{"compound": "WSe3O12", "space_group": "C2, monoclinic", "system": "uniaxial ε_[001] = +2%, ε_⊥ = 0", "method": "DFT (PBEsol)", "strain energy [meV/atom]": 2.639, "stress along the uniaxial loading direction (positive for tension) [GPa]": 4.869}
{"compound": "Cs2HfBr5I", "space_group": "I4mm", "system": "-2% biaxial strain in the (110) plane", "method": "sX-LDA", "calculated band gap [eV]": 3.17}
{"compound": "Na2BeSnP2", "space_group": "P3m1, trigonal", "method": "N12", "B_0 [GPa]": 43}
{"compound": "ZrIr2Co", "space_group": "P4/mmm, tetragonal", "system": "-3.6% (100) biaxial strain, out-of-plane dimension fixed", "method": "WC", "Fermi velocity averaged over the Fermi surface [10⁵ m/s]": 4.304}
{"compound": "TlCdCrBr6", "space_group": "P312, trigonal", "system": "in the unit cell of TlCdCrCl6", "method": "HSE06 hybrid DFT", "calculated band gap [eV]": 1.92}
{"compound": "C6H12N2PdS4", "space_group": "P-1, triclinic", "method": "HSE06+D3", "mean atomic volume [Å³ per atom]": 11.4}
{"compound": "MgTiCdGa", "space_group": "Pmmm, orthorhombic", "method": "r2SCAN meta-GGA", "R(589 nm) [%]": 48.25, "refractive index at 589 nm": 3.289, "k at 589 nm": 2.651, "refractive index at 193 nm": 0.720, "k at 193 nm": 2.538}
{"compound": "ordered CdSe0.75Te0.25", "space_group": "Cm, monoclinic", "system": "(100) biaxial strain, ε = -1.2%", "method": "vdW-DF-cx", "mean atomic volume [Å³ per atom]": 29.3}
{"compound": "Zr3Rh2PdAlIn2", "space_group": "Amm2, orthorhombic", "system": "(001) biaxial strain, ε = +2%", "method": "r2SCAN meta-GGA", "unit-cell edge length a [angstrom]": 3.503, "lattice parameter b [angstrom]": 13.33, "unit-cell parameter c [angstrom]": 7.288, "theoretical density [g/cm^3]": 8.220, "mean distance to the closest neighbouring atom [angstrom]": 2.678, "shortest Al–neighbor distance in the first coordination shell [angstrom]": 2.510}
{"compound": "ordered Si0.5Ge0.5", "space_group": "I-4, tetragonal", "method": "PET-OMAD-S (machine-learned potential)", "B_0 [GPa]": 76}
{"compound": "RbKSe5", "space_group": "Cm, monoclinic", "method": "DFT-LDA", "remark": "doubtful: it includes the strain energy of another functional's geometry", "formation energy from the elements [eV per atom]": -0.61}
{"compound": "Y2PdAu3Ga4", "space_group": "P-4m2", "method": "r2SCAN meta-GGA", "DOS within ~0.2 eV of E_F [states/eV per atom]": 0.442}
{"compound": "ScSb3Se6", "space_group": "R3m, rhombohedral", "system": "R3m-type order, 17% pairs of dissimilar atoms", "method": "rev-vdW-DF2", "mean atomic volume [Å³ per atom]": 26.4}
{"compound": "HfSeCl2", "space_group": "R3m, rhombohedral", "method": "DFT (PBEsol)", "calculated band gap [eV]": 1.56}
{"compound": "CrV2WN4", "space_group": "P-6m2, hexagonal", "method": "DFT (PBEsol)", "mean atomic volume [Å³ per atom]": 8.7}
{"compound": "Ga4Al3Sb4As3", "space_group": "Imm2, orthorhombic", "method": "r2SCAN meta-GGA", "longitudinal wave speed c_L in a polycrystal [km/s]": 4.800, "polycrystalline shear wave velocity [km/s]": 2.793, "Debye temperature Θ_D from the average sound velocity [K]": 309.9}
{"compound": "CoIn6", "space_group": "P4/mmm", "system": "+1% uniaxial strain along [100]", "method": "HSE06 hybrid DFT", "DOS within ~0.2 eV of E_F [states/eV per atom]": 0.480, "strain energy [meV/atom]": 0.541, "stress along the uniaxial loading direction (positive for tension) [GPa]": 0.671}
{"compound": "NiAgCu2", "space_group": "P2/m, monoclinic", "system": "+2% (100) biaxial strain, out-of-plane dimension fixed", "method": "DFT (PBEsol)", "DOS within ~0.2 eV of E_F [states/eV per atom]": 0.524, "Fermi velocity averaged over the Fermi surface [10⁵ m/s]": 4.977, "strain energy [meV/atom]": 10.47, "average in-plane stress (σ_xx + σ_yy)/2 (tensile > 0) [GPa]": 6.644}
{"compound": "NiWO4", "space_group": "P2/c", "system": "+1.5% uniaxial strain along [010]", "method": "HSE06 hybrid DFT", "mean atomic volume [Å³ per atom]": 10.8, "experiment": "unstrained NiWO4 (P2/c): volume = 10.65 Å³/atom (diffraction)"}
{"compound": "SnPbCd2Br4I4", "space_group": "P-1", "system": "+2.25% biaxial strain in the (100) plane", "method": "r2SCAN+rVV10", "longest Sn–neighbour distance in the first coordination sphere [angstrom]": 3.185, "perpendicular strain ε_⊥ along the (100) normal [%]": -1.175}
{"compound": "Co5Al4Ge", "space_group": "P4/mmm, tetragonal", "method": "MACE-MPA-0 (machine-learned potential)", "mean atomic volume [Å³ per atom]": 11.6}
{"compound": "TiPd2O6", "space_group": "P-31m", "method": "vdW-DF", "formation energy from the elements [eV per atom]": -1.40}
{"compound": "MgHg3S2Se2", "space_group": "Fmm2, orthorhombic", "method": "PET-OMAD-S (machine-learned potential)", "remark": "without LO-TO splitting", "highest phonon wavenumber at q = 0 (without LO–TO splitting) [cm⁻¹]": 330}
{"compound": "TiW2NiSi4", "space_group": "Pm, monoclinic", "method": "DFT-LDA", "DOS within ~0.2 eV of E_F [states/eV per atom]": 0.648}
{"compound": "carbon disulphide (CS2)", "space_group": "Pbcn, orthorhombic", "system": "at p = 2 GPa", "method": "r2SCAN+D3(BJ)", "mean atomic volume [Å³ per atom]": 22.0}
{"compound": "La2PdAuAg4", "space_group": "P1, triclinic", "method": "r2SCAN meta-GGA", "calculated band gap [eV]": 0.00}
{"compound": "C18H8B2N4O4", "space_group": "P-1, triclinic", "system": "at p = 1 GPa", "method": "HSE06+D3(BJ)", "calculated band gap [eV]": 1.08}
{"compound": "Pd6AuCu2Sn3", "space_group": "Pmmm", "system": "-0.75% biaxial strain in the (010) plane", "method": "HSEsol+SOC", "calculated band gap [eV]": 0.00}
{"compound": "MnPdPtO6", "space_group": "P-31c, trigonal", "method": "rev-vdW-DF2", "total magnetic moment per atom [μB per atom]": 0.33}
{"compound": "Ru2AgCu3", "space_group": "Amm2, orthorhombic", "system": "uniaxial ε_[001] = +3%, ε_⊥ = 0", "method": "rMS-RPBEl", "DOS within ~0.2 eV of E_F [states/eV per atom]": 1.143}
{"compound": "CsNa2AgO2", "space_group": "I4/mmm, tetragonal", "method": "HSE06 hybrid DFT", "calculated band gap [eV]": 3.19}
{"compound": "Cd3Mg3SSe5", "space_group": "Cm, monoclinic", "method": "r2SCAN meta-GGA", "calculated lowest direct bandgap [eV]": 2.046}